Simulation summary

## Lu2FeAlO6 [I4/m]
TPSS results
remark: not the ground state
computed band-gap energy: 0.0 eV

## wurtzite CdS [P6_3mc]
RPBE+D3 results
cell volume per atom: 26 Å3/atom
experiment: volume = 25.12 Å³/atom (diffraction)

## Ta2O5 [Pmmn], -1.5% biaxial strain in the (001) plane
DFT (PBE) results
unit cell dimension a: 3.813 Å
lattice constant b: 12.93 Å
lattice parameter c: 3.937 Å
calculated density: 7.562 g cm⁻³
average nearest-neighbour interatomic distance: 1.894 Å
minimum distance from O to its nearest neighbors: 1.851 Å
experiment: unstrained Ta2O5 (α (tetragonal)): density = 8.37 g/cm³ (296 K)

## In4PAs3 [Pmm2], +1.2% biaxial strain in the (001) plane
DFT (PBEsol) results
cell volume per atom: 28 Å3/atom

## HfZrN2F2 [P-4m2]
DFT (PBEsol) results
bulk modulus B_0: 223 GPa

## Y2AlInN4 [I-4m2]
AM05 results
remark: doubtful: it includes the strain energy of another functional's geometry
enthalpy of formation: -0.9 eV atom⁻¹

## trigonal Te, +1.2% uniaxial strain along [0001]
PBE+D3(BJ) results
strain-induced change in total energy: 0.784 meV atom⁻¹
uniaxial normal stress (compression negative): 0.665 GPa

## TaW5N6 [Pm], +1.6% biaxial strain in the (001) plane, other dimensions held
DFT (r2SCAN) results
average nearest-neighbour interatomic distance: 2.194 Å
minimum distance from W to its nearest neighbors: 2.173 Å
maximum first-shell bond length around tungsten: 2.294 Å

## rock-salt YSe [Fm-3m], +2.4% biaxial strain in the (001) plane
DFT (LDA) results
cell volume per atom: 23 Å3/atom
experiment: unstrained YSe (Fm-3m): volume = 23.19 Å³/atom (diffraction)

## HfZr2NbO8 [P-4m2], at 8 GPa
DFT (PBE) results
remark: doubtful
density of states within about 0.4 eV of the Fermi energy: 0.251 states/eV per atom

## Li2O [Fm-3m], at 4.5 GPa
rigid-ion Morse (force field) results
cell volume per atom: 8 Å3/atom
experiment: Li2O (Fm-3m) at ambient pressure: volume = 8.19 Å³/atom (diffraction)

## PtCoNi6 [P4/mmm]
SCAN results
density of states within about 0.2 eV of the Fermi energy: 0.943 states/eV per atom
DOS spin polarization near E_F: -64.69 %
largest on-site spin moment: 1.980 Bohr magnetons

## Al2AsSb [R3m], -0.8% biaxial strain in the (0001) plane
DFT (PBE) results
strain perpendicular to the (0001) plane: 0.405 %

## AlInMnNi [P4/mmm], +1% biaxial strain in the (001) plane
MACE-MPA-0 (machine-learned potential) results
strain-induced change in total energy: 0.850 meV atom⁻¹
⟨σ_∥⟩ (tension positive): 0.921 GPa

## Zr2Nb3CN4 [Immm], -2% biaxial strain in the (001) plane
MACE-MPA-0 (machine-learned potential) results
cell volume per atom: 11 Å3/atom

## perovskite KNiF3
mBJ results
remark: doubtful
direction-averaged hole mass m_h (harmonic mean): 9.132 mₑ